Compound & Symmetry & System & Method & Remark & Result & measured \\
\hline
In2Ga4O9 & P63/mcm & - & r²SCAN & - & V/N 11.0 Å³/atom & - \\
stannite Cu2HgSiTe4 & I-42m & temperature: 600, bands: hse06, carriers: holes, doping: 19 & AMSET without the carriers' screening of phonons (r²SCAN's bands fitted to HSE06's, with spin-orbit coupling) & - & AMSET thermopower at 600 K for 10¹⁹ cm⁻³ hole doping 352 uV/K; maximum p-type power factor at 600 K from AMSET 24.9 μW/(cm K²); p-type PF_max (AMSET, best axis, 600 K) 25.7 μW/(cm K²); ratio of the maximum p-type power factor along the best axis to the worst-axis power factor at the same carrier concentration (AMSET, 600 K) 1.1; peak p-type ZT at 600 K with an assumed lattice thermal conductivity 0.83 & - \\
NaLiBe2As2 & P4/nmm & - & r²SCAN & - & G 36 GPa; E 88 GPa & - \\
Ni5AlTe2 & I4/mmm & - & r²SCAN+rVV10 & - & E_form -0.34 eV atom⁻¹ & - \\
Ta5Se8 & P-3m1 & - & r²SCAN, for the best-conducting or the mean polarisation & above a zero of ε1 at 2.49 eV that is too damped to count & lowest plasmon energy (best-conducting or mean polarization) 21.80 eV & - \\
rhombohedral perovskite lanthanum aluminum oxide & - & temperature: 300 & Boltzmann equation in the hybrid HSE06 & - & direction-averaged lattice thermal conductivity κ_lat at 300 K from the HSE06 phonon BTE 8.88 W m⁻¹ K⁻¹; HSE06 Boltzmann-transport lattice thermal conductivity κ_l along the poorest-conducting direction at 300 K 8.15 W m⁻¹ K⁻¹; max-to-min anisotropy ratio of the phonon thermal conductivity at 300 K from HSE06 BTE calculations 1.27; avg. phonon linewidth/frequency (300 K, BTE, HSE06) 2.18 %; HSE06 BTE fraction of phonon thermal conductivity arising from intermode tunneling at 300 K 8.08 % & thermal conductivity = 11.5 W/(m K) (295 K, dc heated bar) \\
Sc2TeO6 (scandium tellurate) & P42/mnm & temperature: 300 & r²SCAN & - & maximum directional lattice thermal conductivity at 300 K from the Boltzmann transport equation with r2SCAN 18.67 W m⁻¹ K⁻¹; Tr(κ_L)/3 of the isotopically pure material at 300 K (BTE, r2SCAN functional) 18.54 W m⁻¹ K⁻¹; four-phonon contribution to the total scattering rate of heat-carrying phonons at 300 K (BTE, r2SCAN) 3.3 %; phonon mean free path at which the normalized cumulative κ_L reaches 0.5 (BTE with r2SCAN, T = 300 K) 70.4 nm; lattice thermal conductivity κ_a at 300 K from r2SCAN BTE calculations 18.07 W m⁻¹ K⁻¹; b-axis lattice thermal conductivity at 300 K from the Boltzmann transport equation with r2SCAN 18.07 W m⁻¹ K⁻¹ & - \\
Sr2TiTaO6(111) surface & Fm-3m & - & r²SCAN & - & electron work function 2.67 eV & - \\